First-principles data

| formula | symmetry | case | method | remark | result | experiment |
|---|---|---|---|---|---|---|
| CAl4Cl6O | R3m, No. 160 | 0.5 GPa | HSE06+D3 | - | computed bandgap 3.37 eV | - |
| Sc3GaO | Pm-3m, No. 221 | - | r2SCAN | - | density of states within about 0.2 eV of the Fermi energy 0.590 states/eV per atom | - |
| CrNi2Al3 | P4/mmm, No. 123 | +1% (001) biaxial strain | PBEsol | not the ground state | mean atomic volume 12.3 Å3/atom | - |
| Sr2CoTaO6 | Fm-3m, No. 225 | - | r2SCAN | - | mean atomic volume 11.8 Å3/atom | - |
| C12H8Br2AgN4 | P-1, No. 2 | - | r2SCAN | doubtful: it includes the strain energy of another functional's geometry | formation energy per atom 0.01 eV per atom | - |
| In4Ga2Se5S | P3m1, No. 156 | 4 GPa | MS-B86bl | - | electron band mass 0.12 m₀ | - |
| Li3Zn | Fm-3m, No. 225 | - | r2SCAN | - | mean atomic volume 16.5 Å3/atom | - |
| HfTiFe3Sb2 | R3m, No. 160 | - | LDA | doubtful | electron band mass 2.37 m₀ | - |
| CoRu5Sn6 | C2/m | +2.4% biaxial strain in the (001) plane | TM | doubtful | density of states within about 0.4 eV of the Fermi energy 0.973 states/eV per atom; spin polarization near the Fermi level -12.89 %; maximum spin magnetic moment on a single atom 1.435 μB | - |
| MnAu9Co2 | P4/mmm, No. 123 | - | PET-OMat-S (machine-learned potential) | - | formation energy per atom 0.12 eV per atom | - |
| Pb3Ag2Zn2P4 | P-3m1, No. 164 | - | r2SCAN | - | mean atomic volume 21.8 Å3/atom | - |
| NaAlSiSe4 | I-4, No. 82 | - | r2SCAN | - | computed bandgap 3.21 eV | - |
| Hf3VN | Pm-3m, No. 221 | - | r2SCAN | - | formation energy per atom -0.73 eV per atom | - |
| Sr2HgSn | P4/mmm, No. 123 | P4/mmm chemical order, 33% hetero-pairs | PET-OMAD-S (machine-learned potential) | - | mean atomic volume 30.9 Å3/atom | - |
| Ni4AuAgIn6 | P2/m, No. 10 | - | BEEF-vdW | - | mean atomic volume 20.1 Å3/atom | - |
| HgB2C8N8 | P-3m1, No. 164 | 1 GPa | HSE06+D3 | - | ΔV/V -4.884 % | - |
| fcc Fe | Fm-3m, No. 225 | -1% uniaxial deformation along [110] | MEAM (force field) | - | mean atomic volume 11.7 Å3/atom | unstrained Fe (Fm-3m): volume = 11.58 Å³/atom (diffraction) |
| Ta2Al3 | C2/m, No. 12 | - | PBEsol | - | density of states within about 0.2 eV of the Fermi energy 0.441 states/eV per atom | - |
| TlSb2 | P6/mmm, No. 191 | - | TPSS | doubtful | ⟨v_F⟩ 10.04 10⁵ m/s | - |
| Bi2TeO6 | Cmce, No. 64 | 9 GPa | r2SCAN | - | lattice parameter a 5.302 Å; b-axis lattice constant 15.96 Å; cell parameter along the c axis 5.339 Å; volumetric mass density 9.433 g/cm^3; ⟨d_NN⟩ 2.045 Å; minimum first-shell coordination distance d_min of Te 1.853 Å | - |
| C18H10F2N2 | P21/c | - | rVV10 | - | mean atomic volume 9.5 Å3/atom | - |
| Ti2Ir3Ru3 | P-3m1, No. 164 | - | PBEsol | without LO-TO splitting | top zone-centre optical mode 272 cm^-1 | - |
| BaIn2O4 | R-3m, No. 166 | - | LDA | - | computed lowest direct bandgap 1.224 eV | BaIn2O4 (monoclinic, P21/c): band gap = 2.8 eV (powder, diffuse reflectance) |
| ordered Zr1.5Ti1.5Sn | P-6m2, No. 187 | - | r2SCAN | - | density of states within about 0.2 eV of the Fermi energy 0.926 states/eV per atom | - |